LuMn6Sn6 (P6/mmm): calculated and measured properties

Lattice constant c
- calculated, r²SCAN: 9.145 Å
- expt.: 8.989 Å (powder X-ray diffraction)
- expt.: 8.994 Å

Lattice constant a
- calculated, r²SCAN: 5.645 Å
- expt.: 5.508 Å (powder X-ray diffraction)
- expt.: 5.507 Å